Calculated properties

Formula & Space group & Case & Method & Remark & Result & observed \\
\hline
GaAl5N6 & P3m1 & neutral N vacancy (site 2 of 6), 48-atom cell & LDA & - & calculated widest band gap in the vicinity of the Fermi level 2.521 eV; calculated electronic gap between occupied and empty levels 0.000 eV & - \\
Ti$_2$TeSe$_6$ & - & Po dopant on a Te site (Po$_{Te}$) in a sheet, on 1 of 5 sublattice sites & HSE06 & - & calculated widest band gap in the vicinity of the Fermi level 0.949 eV; calculated electronic gap between occupied and empty levels 0.949 eV & - \\
CdZnSSe & P3m1, #156 & neutral Zn antisite on the Cd site (Zn$_{Cd}$) (next to 4 Se), calculated in a cell of 48 atoms & PBEsol0 & - & calculated widest band gap in the vicinity of the Fermi level 2.313 eV; calculated electronic gap between occupied and empty levels 2.313 eV & Cd0.5Zn0.5S0.5Se0.5 (wurtzite, P63mc): band gap = 2.43 eV (film, 300 K, optical transmission) \\
Ga$_2$AlAs$_3$ & R3, #146 & In dopant on an Al site (In$_{Al}$) (site 2 of 2), on 1 of 4 sublattice sites & PBE0-1/3 & - & calculated widest band gap in the vicinity of the Fermi level 2.617 eV; calculated electronic gap between occupied and empty levels 2.617 eV & - \\
Tl$_3$NbO$_4$ & Imm2, #44 & Cd dopant on a Tl site (Cd$_{Tl}$) (3-fold site), on 1 of 12 sublattice sites & HISS & - & calculated widest band gap in the vicinity of the Fermi level 1.819 eV; calculated electronic gap between occupied and empty levels 1.472 eV; net spin magnetization integrated over the cell 1 μ_B; largest single-site spin moment (m$_{max}$) 0.124 μ_B & - \\
Pb$_2$SnSe$_2$Te & P3m1, #156 & neutral Se antisite on the Te site (Se$_{Te}$), calculated in a cell of 24 atoms & HSE06 & - & calculated widest band gap in the vicinity of the Fermi level 0.538 eV; calculated electronic gap between occupied and empty levels 0.538 eV & - \\
rutile tin dioxide & - & As dopant on an O site (As$_{O}$), dopant: As, 6.25% & HSE06 & doubtful & calculated widest band gap in the vicinity of the Fermi level 0.912 eV & undoped SnO2 (P42/mnm): band gap = 3.6 eV (300 K, optical) \\
KBr$_3$ (potassium tribromide) & R$\bar{3}$m, #166 & Se dopant on a Br site (Se$_{Br}$) (2-fold site), on 1 of 24 sublattice sites & HSE06 & doubtful: the run may have ended in a false, metastable or unconverged electronic or spin state & calculated widest band gap in the vicinity of the Fermi level 1.538 eV; calculated electronic gap between occupied and empty levels 0.000 eV & - \\
Ge$_9$Si$_7$ & R3m, #160 & P dopant on a Ge site (P$_{Ge}$) (site 6 of 9), on 1 of 27 sublattice sites & PBEsol & - & calculated widest band gap in the vicinity of the Fermi level 0.212 eV; calculated electronic gap between occupied and empty levels 0.000 eV & - \\
KNdW$_2$O$_8$ (potassium neodymium tungstate) & C2/m, #12 & - & DD-RSH-CAM & doubtful & calculated widest band gap in the vicinity of the Fermi level 6.310 eV; calculated electronic gap between occupied and empty levels 6.310 eV & - \\
BaTeS$_3$ & Pnma, #62 & Sr dopant on a Ba site (Sr$_{Ba}$), dopant: Sr, 12.5% & RS-DDH & - & calculated widest band gap in the vicinity of the Fermi level 3.071 eV; calculated electronic gap between occupied and empty levels 3.071 eV & - \\
monoclinic Cu$_2$SiS$_3$ & Cc, #9 & vanadium dopant on a Si site, dopant: V, 25% & r2SCAN50 & doubtful & calculated widest band gap in the vicinity of the Fermi level 3.729 eV; calculated electronic gap between occupied and empty levels 3.729 eV & undoped Cu2SiS3 (Cc): band gap = 2.56 eV (powder) \\
SrHOI & P6$_3$mc, #186 & - & HSE06 & - & calculated widest band gap in the vicinity of the Fermi level 4.598 eV; calculated electronic gap between occupied and empty levels 4.598 eV & - \\
Ba$_3$SrNb$_2$O$_9$ & P$\bar{3}$m1, #164 & Cr dopant on a Nb site (Cr$_{Nb}$), on 1 of 4 sublattice sites & HSE06 & - & calculated widest band gap in the vicinity of the Fermi level 2.268 eV; calculated electronic gap between occupied and empty levels 2.268 eV; net spin magnetization integrated over the cell 1 μ_B; largest single-site spin moment (m$_{max}$) 1.032 μ_B & - \\
In$_8$PoS$_7$Se$_4$ & P1, #1 & far configuration & HSE06 & - & calculated widest band gap in the vicinity of the Fermi level 2.287 eV; calculated electronic gap between occupied and empty levels 2.287 eV; pair interaction energy E$_{int}$ (negative values indicate attraction) -0.045 eV & - \\
In$_4$Se$_3$S & Pm, #6 & - & HSE06+D3(BJ) & - & calculated widest band gap in the vicinity of the Fermi level 1.279 eV; calculated electronic gap between occupied and empty levels 1.279 eV & - \\